Compound & Space group & System & Functional & Remark & Result & experiment \\
\hline
Ba$_{3}$RuPd$_{4}$Au$_{4}$ & #3 & - & DFT-HSE06 & - & mean atomic volume 21.5 Å3/atom & - \\
ZrGe3 & Cmcm & - & PBEsol+D3(BJ) & - & bulk elastic modulus 121 GPa & - \\
C-type yttrium oxide & - & substitutional hydrogen on the oxygen site (H$_\text{O}$), 1 in every 24 substituted & GW (G0W0 from HSE06) & - & calculated widest DOS gap near the Fermi level E$_{F}$ 3.680 eV; calculated E$_{gap}$ (HOMO-LUMO) 2.213 eV & undoped Y2O3 (cubic, Ia-3): band gap 5.6 eV \\
CaZn$_{2}$GaAl & #44 & (100) face, d$_{slab}$ = 8.1 Å & DFT-r2SCAN & - & γ$_{surf}$ 1.12 J m-2 & - \\
Rb4KH5 & R-3m & - & SevenNet-0 (machine-learned potential) & - & shear modulus (VRH average) 6.83 GPa; E$_{Hill}$ 17.75 GPa; c$_{11}$ 23.71 GPa; c$_{12}$ 10.42 GPa; c$_{13}$ 10.48 GPa; c$_{33}$ 22.38 GPa & - \\
ZrCu$_{2}$Sn & #194 & (10$\bar{1}$0) face, d$_{slab}$ = 11.1 Å & HSE12s & - & work function 3.37 eV & - \\
ScTi2VO6 & R3 & neutral Ti vacancy (site 2 of 2), 40-atom cell, from the pure elements & DFT-r2SCAN & doubtful: the reference from which the result counts may be unsound & ΔE$_{f}$ 2.07 eV & - \\
Sc2RhGeSi & C2/m & (010) surface, 8.0 Å film & vdW-DF3-opt1 & - & mean density of states in a window of roughly ±0.2 eV centred on E$_{F}$ 0.876 states/eV per atom & - \\
VGaO$_{3}$ & #63 & (010) face, d$_{slab}$ = 12.1 Å & DFT-r2SCAN & not the ground state; doubtful: the cells may be in different spin or electronic states, so their differences needn't come from the stated change & ionization energy 4.04 eV & - \\
rutile tungsten dioxide & #136 & - & r2SCAN+SOC & doubtful & mean density of states in a window of roughly ±0.2 eV centred on E$_{F}$ 0.241 states/eV per atom & - \\
CsCl-type DyCd & - & - & DFT-PBEsol & - & mean atomic volume 25.7 Å3/atom & - \\
Mg$_{4}$Sc$_{5}$Al & #123 & (110) face, d$_{slab}$ = 9.9 Å & HISS & doubtful: it includes the strain energy of another functional's geometry & γ$_{surf}$ 1.26 J m-2 & - \\
Al$_{5}$S$_{8}$ & #216 & - & DFT (LDA) & - & mean density of states in a window of roughly ±0.4 eV centred on E$_{F}$ 0.408 states/eV per atom & - \\
Co$_{3}$Ni & #166 & (11$\bar{2}$0) face, d$_{slab}$ = 6.1 Å & HSE03 & - & mean density of states in a window of roughly ±0.2 eV centred on E$_{F}$ 0.236 states/eV per atom; spin polarisation in the vicinity of the Fermi level 6.47 %; maximum spin magnetic moment on a single atom 2.209 μB & - \\
TaMo7 & R-3m & (10-10) surface, 3.9 Å film & DFT-r2SCAN & - & average nearest-neighbor distance 2.449 Å; slab thickness d between the centres of the outermost atoms 2.511 Å; shortest nearest-neighbor distance 2.284 Å & - \\
Ca$_{5}$Ge$_{3}$H & #69 & substitutional bismuth on the germanium site (Bi$_\text{Ge}$) (9-fold site), 1 in every 12 substituted & vdW-DF2 & doubtful: it includes the strain energy of another functional's geometry & substitutional energy -0.19 eV & - \\
Ca$_{6}$O$_{5}$F & #12 & (010) face, d$_{slab}$ = 15.2 Å & r2SCAN+D3(BJ) & - & work function 2.99 eV & - \\
PdAl & - & slab model of the (110) surface, thickness of about 10 Å, with substitution of the outermost Al by In & DFT-PBEsol & - & average nearest-neighbor distance 2.533 Å; thickness between the outermost atoms 10.37 Å; first-neighbor distance from a substitutional site to the film's host atoms 2.695 Å & - \\
WPt$_{6}$Ni & #123 & - & TASK & - & mean density of states in a window of roughly ±0.4 eV centred on E$_{F}$ 0.787 states/eV per atom & - \\
Sc$_{3}$ZrO$_{6}$ & #11 & substitutional arsenic on the oxygen site (As$_\text{O}$) (site 2 of 6), 1 in every 24 substituted & DFT-HSE06 & - & substitutional energy 7.44 eV & - \\
Zr6Zn5In & Immm & (001) surface, 19.6 Å film & r2SCAN+SOC & - & work function 3.96 eV & - \\
Fe$_{4}$Ni & #166 & (10$\bar{1}$1) face, d$_{slab}$ = 8.4 Å & DFT-r2SCAN & - & mean density of states in a window of roughly ±0.2 eV centred on E$_{F}$ 0.865 states/eV per atom; spin polarisation in the vicinity of the Fermi level -67.30 %; maximum spin magnetic moment on a single atom 3.112 μB & - \\
CsAuTe & #51 & - & PET-OMat-S (machine-learned potential) & - & ΔE$_{f}$ -0.75 eV per atom & - \\
MoCr$_{8}$ & - & slab model of the (101) surface, thickness ≈ 8 Å, indexed as {310} in the underlying cubic cell, Fe substituted for the outermost Cr & DFT-r2SCAN & doubtful & work function 4.35 eV & - \\
Ag$_{2}$HgGeS$_{4}$ & #82 & - & DFT-PBEsol & - & directionally averaged hole effective mass (harmonic mean) 0.738 m_e & - \\
ZrNiSi & #186 & (11$\bar{2}$0) face, d$_{slab}$ = 6.0 Å & DFT-r2SCAN & - & calculated bandgap 0.00 eV & - \\
kyanite (Al$_{2}$SiO$_{5}$) & - & - & SevenNet-l3i5+D3(BJ) (machine-learned potential) & - & ΔE$_{f}$ -3.01 eV per atom & formation enthalpy -2594 kJ/mol, or -3.361 eV/atom (298 K, NIST-JANAF thermochemical tables) \\
C40 chromium disilicide & #180 & - & DFT-r2SCAN & - & unit-cell edge length a 4.366 Å; length of lattice vector c 6.316 Å & a = 4.42 Å (γ hP9) \\
Pd$_{8}$Ga$_{2}$Ge & #71 & (010) face, d$_{slab}$ = 10.5 Å & HSEsol & - & mean density of states in a window of roughly ±0.2 eV centred on E$_{F}$ 0.288 states/eV per atom & - \\
KNa$_{2}$P & - & slab model of the (110) surface, roughly 8 angstroms thick, using the ordered phase's crystallographic axes, outermost sodium atoms replaced by lithium & DFT-HSE06 & - & ionization energy 3.42 eV & - \\
NiSnBi & #166 & (11$\bar{2}$0) face, d$_{slab}$ = 6.4 Å & DFT-HSE06 & doubtful: it includes the strain energy of another functional's geometry & γ$_{surf}$ 0.71 J m-2 & - \\
BaPt & P63/mmc & (11-20) surface, 5.0 Å film & DFT-r2SCAN & - & γ$_{surf}$ 0.55 J m-2 & - \\